HoNiGa4 (Cmcm): calculated and measured properties

### Volume
| source | value | notes |
|---|---|---|
| experiment | 16.76 Å³/atom | diffraction |
| GGA-PBE | 17.14 Å³/atom | calculated |
| r²SCAN | 16.59 Å³/atom | calculated |